{"formula": "Au6InSn", "sg": "P4/mmm", "xc": "MACE-MPA-0 (machine-learned potential)", "remark": "without LO-TO splitting", "highest-frequency Γ mode without LO–TO splitting [1/cm]": 115}
{"formula": "cobaltous chloride (CoCl2)", "case": "nanosheet", "xc": "GGA-PBE", "remark": "without LO-TO splitting", "highest-frequency Γ mode without LO–TO splitting [1/cm]": 244}
{"formula": "FePtSb", "sg": "P-62m, hexagonal", "xc": "AM05", "net magnetic moment μ [μB/atom]": 0.90}
{"formula": "cubic cadmium monosulfide", "sg": "F-43m, cubic", "xc": "AM05", "volume [Å^3/atom]": 25.3, "experimental value": "volume = 24.81 Å³/atom (diffraction)"}